DFT results

Compound; Space group; Case; Method; Remark; Result; experiment
GaNbO4; #82; -; SCAN; doubtful: it includes the strain energy of another functional's geometry; formation energy -2.49 eV atom⁻¹; -
tetragonal zircon BiVO4; #141; -; HSE06; -; calculated band gap 3.74 eV; -
Ti3In; #69; -; WC; doubtful: the average over energy may be far from the value at the Fermi level itself, and can even change the other way; near-Fermi-level density of states (DOS, window half-width ≈ 0.4 eV) 1.147 states/eV per atom; -
K2NaH2F; #63; -; PBEsol; -; calculated band gap 3.41 eV; -
CdAlSbSe; #160; -; MS2; -; average volume per atom 28.7 Å^3/atom; -
Cd5ZnS3Se3; #146; -; DD-RSH-CAM; -; calculated band gap 2.16 eV; -
AgCd2GaTe4; #121; under biaxial strain of +0.5% in the (001) plane; PBEsol; -; average volume per atom 32.1 Å^3/atom; -
BaMg2Ag3; P6/mmm; -; optB86b-vdW; -; near-Fermi-level density of states (DOS, window half-width ≈ 0.4 eV) 0.495 states/eV per atom; -
ordered Zn0.5Cd0.5Se; #156; (1,1) superlattice; r2SCAN; -; average volume per atom 25.7 Å^3/atom; -
LiCd2GaS4; #121; under biaxial strain of -3% in the (001) plane; r2SCAN; -; lowest optical-branch frequency at the BZ center (negative for an imaginary mode) 68.20 cm-1; -
RhPtAs; #216; -; PBEsol; -; "near-Fermi-level density of states (DOS, window half-width ≈ 0.2 eV) 0.768 states/eV per atom; mean Fermi speed 3.114 10⁵ m/s; C11 203.8 GPa; C12 208.3 GPa; C44 54.30 GPa; unscreened plasma energy averaged over polarisation directions 4.229 eV"; -
FeCo2NiN; #123; -; r²SCAN+rVV10; -; "near-Fermi-level density of states (DOS, window half-width ≈ 0.2 eV) 0.628 states/eV per atom; spin polarization near EF -66.36 %; largest single-site spin moment (m_max) 2.755 Bohr magnetons"; -
NiB; P63/mmc; -; r2SCAN; -; electrical resistivity at 300 K 16.2 μΩ-cm; NiB (Cmcm): resistivity 50 μΩ cm (298 K)
Ca2MgSe3; #71; -; PET-MAD-S 1.6 (machine-learned potential); -; "Voigt–Reuss–Hill shear modulus 36.10 GPa; E_VRH 88.79 GPa; Poisson's ratio (Hill) 0.230; longitudinal sound speed in the polycrystalline material 5.148 km/s; speed of sound (shear waves, polycrystal) 3.050 km/s; Debye characteristic temperature from elastic data 347.0 K"; -
NbPt6Sn; P4/mmm; -; PBEsol; -; incompressibility 244 GPa; -
CuPt2Si; C2/m; -; HSE06; doubtful: it includes the strain energy of another functional's geometry; formation energy -0.54 eV atom⁻¹; -
IrB2; Pmmn; -; AM05; -; average volume per atom 9.4 Å^3/atom; -
GaSb; -; +1.2% [001]/[110] shear strain; LDA; -; calculated band gap 0.00 eV; unstrained GaSb (zincblende, F-43m): band gap 0.75 eV (300 K, direct)
Nb3Cu2AuZn6; #65; -; MACE-MPA-0 (machine-learned potential); -; average volume per atom 15.1 Å^3/atom; -
ordered AuTe0.5S0.5; #36; -; LDA; -; formation energy 0.05 eV atom⁻¹; -
B19 TiPt; #51; -; MEAM (force field); -; average volume per atom 15.8 Å^3/atom; TiPt (Pm-3m): volume 16.26 Å³/atom (diffraction)
MoNiAl; #74; -; r2SCAN; -; average volume per atom 13.0 Å^3/atom; -
Mo2GaC MAX phase; P63/mmc; -; r2SCAN; -; average volume per atom 13.2 Å^3/atom; -
CsRbLi4BiSb; #25; -; HSE06; -; average volume per atom 31.6 Å^3/atom; -